| Crystal | Space group | System | Theory | Remark | Average volume per atom [Å3/atom] | experiment |
|---|---|---|---|---|---|---|
| IrO2 | P42/mnm | - | mBEEF | - | 10.5 | volume = 10.68 Å³/atom (diffraction) |
| VWIrCu | Pmmm | - | PBEsol | - | 13.4 | - |
| ordered Si₀.₂₅Ge₀.₇₅ | Imm2, orthorhombic | - | PET-MAD-S 1.6 (machine-learned potential) | - | 22.1 | - |
| In₄GaAs₄Sb | I-4m2, tetragonal | -0.75% (001) biaxial strain | r²SCAN | - | 28.4 | - |
| Ir2CoNi | C2/m | - | N12 | - | 12.5 | - |
| Mg₃MnSe₂Te₂ | R3m, rhombohedral | - | PBEsol | not the ground state | 28.9 | - |
| L12 PdCu₃ | - | - | mBEEF | - | 12.4 | volume = 12.56 Å³/atom (diffraction) |
| Ti₂NbAl₂ | Amm2, orthorhombic | - | r²SCAN | - | 16.6 | - |
| FeMn₄ | I4/m, tetragonal | at a pressure of 12 GPa | MEAM (force field) | - | 11.5 | - |
| CaAgAs | F-43m, cubic | - | r2SCAN-L | - | 23.4 | CaAgAs (P-62m): volume = 21.32 Å³/atom (diffraction) |
| Hf₃Pt₂Au | P4/mmm, tetragonal | - | OFR2 | - | 18.2 | - |
| Mg3Cd2HgSe6 | P3m1 | - | r2SCAN+SOC | - | 27.6 | - |